Mg2ScTa (space group Pmm2); DFT (PBEsol); lattice constant a 2.901 Å; lattice constant b 5.275 Å; lattice constant c 5.258 Å; density 5.665 g/cm³; mean distance to the nearest neighbour 2.901 Å; shortest distance from Ta to its first shell of neighbours 2.901 Å
trigonal Cu2 Ga1 O4 Sc1 (space group P-3m1, #164); DFT (PBE) (remark: doubtful); hole mass (harmonic mean over directions) 1.143 m_e
monoclinic Cd1 Pb1 S4 Sn2 (space group C2/m, #12), (100) in-plane biaxial strain of -0.75%; DFT-LDA; energy relative to the unstrained cell 0.705 meV/atom; mean in-plane stress, positive in tension -0.661 GPa
cubic Hf1 Ni1 Si1 (space group F-43m, #216); DFT (PBE); computed smallest direct gap 1.139 eV
trigonal Cd1 O2 Zn1 (space group P3m1, #156); SevenNet-0 (machine-learned potential); energy of formation -1.21 eV per atom
tetragonal Ni1 O1 (space group P42/mmc, #131); SevenNet-l3i5 (machine-learned potential) (remark: without LO-TO splitting); top optical phonon 460 cm⁻¹ [observed: Ni1 O1 (R-3m): highest zone-centre phonon 398.6 cm⁻¹ (295 K, infrared reflectivity)]
tetragonal S1 Se1 Zn2 (space group P-4m2, #115); DFT (PBEsol); computed band gap 1.55 eV
hexagonal C2 Si1 W1 (space group P63mc, #186); DFT (PBEsol); density of states within about 0.4 eV of the Fermi level 0.392 states/eV per atom
In5GaPAs5 (space group Cm); MACE-MPA-0 (machine-learned potential); elastic Debye temperature 237.2 K
cubic Ag1 Cu1 Pd1 Sn1 (space group F-43m, #216); DFT-LDA (remark: doubtful: it includes the strain energy of another functional's geometry); energy of formation -0.14 eV per atom
zinc-blende BP (space group F-43m); PET-MAD-S 1.6 (machine-learned potential); Vickers hardness (empirical estimate) 23.52 GPa; longitudinal speed of sound in a polycrystal 11.27 km/s; transverse speed of sound in a polycrystal 7.248 km/s; elastic Debye temperature 1044 K [observed: Vickers hardness 33 GPa (indentation), Debye temperature 985 K]
rhombohedral Cl1 Li4 P1 (space group R-3m, #166), (0001) biaxial strain, ε∥ = -4.5%, ε⊥ = 0; HSE06@PBE; computed band gap 1.39 eV
trigonal Si1 Sn1 (space group P-3m1, #164); PET-MAD-S 1.6 (machine-learned potential); bulk modulus 55 GPa
HgCd2S2Se (space group P3m1); MACE-MPA-0 (machine-learned potential); volume 27.9 Å³ per atom
monoclinic Ge1 Si1 W1 (space group Cm, #8); r2SCAN meta-GGA; energy of formation -0.07 eV per atom
ZrHf3O8 (space group C222); DFT (PBE); elastic Debye temperature 351.0 K
NbV2In (space group Ama2); revTPSS; density of states within about 0.2 eV of the Fermi level 1.255 states/eV per atom
monoclinic O6 Sn1 Ti2 (space group C2, #5); DFT (PBEsol); volume 18.8 Å³ per atom
trigonal Se1 Te2 Zn3 (space group P3m1, #156), (0001) in-plane biaxial strain of -1%; SevenNet-0 (machine-learned potential); volume 27.2 Å³ per atom
Li3Ni4ZnO8 (space group R-3m); PBE+U; largest spin moment on one atom 1.600 μB
SnZnSe2 (space group R-3m); PET-MAD-S 1.6 (machine-learned potential); lowest optical phonon at the zone centre (negative if imaginary) -62.32 cm⁻¹
rock-salt CaO (space group Fm-3m); DFT-LDA (remark: without LO-TO splitting); top optical phonon 292 cm⁻¹ [observed: highest zone-centre phonon 311 cm⁻¹]
HfTi2N3 (space group I4/mmm); DFT (PBE); density of states within about 0.2 eV of the Fermi level 0.375 states/eV per atom
orthorhombic As1 B1 Ga1 N1 (space group Pmn21, #31); HSE06 hybrid DFT; computed band gap 1.10 eV